Simulation summary

Formula & Symmetry & Case & Functional & Remark & Result & expt. \\
\hline
ordered Ba$_{0.25}$Ca$_{0.75}$S & #65 & +4.5% [001]/[100] shear strain & r²SCAN & - & energy relative to the unstrained structure 8.052 meV/atom; shear stress 2.246 GPa & - \\
Ni$_{2}$CuIn & #123 & - & PBEsol & - & orientationally averaged ρλ figure of merit 15.87 10⁻¹⁶ Ω m²; basal-plane resistivity scaling figure of merit (ρ$_{0λ}$) 20.25 10⁻¹⁶ Ω m²; ρ$_{0}$ × λ (∥ c) 11.07 10⁻¹⁶ Ω m²; ΔE (vs. I4/mmm phase) 8.80 meV/atom; Poisson's ratio (Hill) 0.311; isotropic aggregate V$_{P}$ 5.211 km/s & - \\
RbScC2O6 & R-3 & - & PBEsol & - & shear modulus (VRH average) 22.48 GPa; VRH Young's modulus 57.92 GPa; C11 136.3 GPa; C12 35.21 GPa; C13 34.65 GPa & - \\
BeZnI$_{4}$ & #23 & - & TASK & - & calculated band gap E$_{g}$ 4.62 eV & - \\
Ac$_{4}$N$_{2}$Te$_{3}$ & #12 & - & AM05 & - & calculated min. direct gap 1.102 eV & - \\
Cd$_{3}$Sn$_{2}$Se$_{4}$Te & #160 & - & PET-OMAD-S (machine-learned potential) & without LO-TO splitting & top zone-centre optical mode 152 1/cm & - \\
In$_{2}$B$_{4}$As$_{3}$Bi$_{3}$ & #156 & - & r²SCAN & - & frequency of the lowest Γ-point optical mode (negative values denote imaginary frequencies) 31.74 1/cm & - \\
Ba2SF2 & P-3m1 & - & TASK & doubtful & reciprocal of the direction-averaged inverse hole effective mass 3.115 mₑ & - \\
MgAg$_{2}$GeSe$_{4}$ & #121 & - & LDA & doubtful: it includes the strain energy of another functional's geometry & formation energy from the elements -0.37 eV per atom & - \\
L12 HfPt$_{3}$ & #221 & - & optB88-vdW & - & cell volume per atom 16.4 A^3/atom & HfPt3 (P63/mmc): volume 15.83 Å³/atom (diffraction) \\
Ag$_{5}$Si & #189 & - & vdW-DF3-opt2 & - & calculated band gap E$_{g}$ 0.00 eV & - \\
VFeO$_{3}$ & #161 & - & HSE06 & - & cell volume per atom 10.2 A^3/atom & - \\